First-principles data

compound, space group, system, experimental value, theory, theoretical energy band gap [eV]
Cr₃SnO₈, "C2/m, No. 12", at 9 GPa, -, DFT-PBEsol, 0.0
spinel cadmium gallium oxide, "Fd-3m, No. 227", -, "band gap 3.5 eV (powder, diffuse reflectance)", DFT-PBE, 1.8
GeSi7, P-43m, -, -, GW (G0W0 from PBE), 0.9
Ta2VC3, Immm, -1.2% biaxial strain in the (001) plane, -, DFT-PBE, 0.0
PbS, Fm-3m, on the lattice of BaS, unstrained PbS (phase not stated): band gap 0.41 eV (bulk crystal), HSE06@PBE, 1.4
1T-SnSSe, -, -0.8% biaxial strain in the (0001) plane, "SnSSe (alloy, P-3m1): band gap 1.59 eV (nanostructure, diffuse reflectance)", PBE+D3, 0.7
PbCdTe₂, "R-3m, No. 166", -1.2% uniaxial strain along [0001], -, DFT-PBEsol, 0.0
Mg4SnSiO8, F-43m, -, -, PBE0, 5.7
SnZnTe₂, "Cm, No. 8", -, -, HSE03, 0.0
SrSc₂ZrO₆, "R32, No. 155", -, -, hybrid DFT (HSE06), 4.6
Zn4TeSSe2, P3m1, -, -, DFT (LDA), 0.3
boron nitride (BN), -, two-dimensional crystal, -, HSE06@PBE, 5.6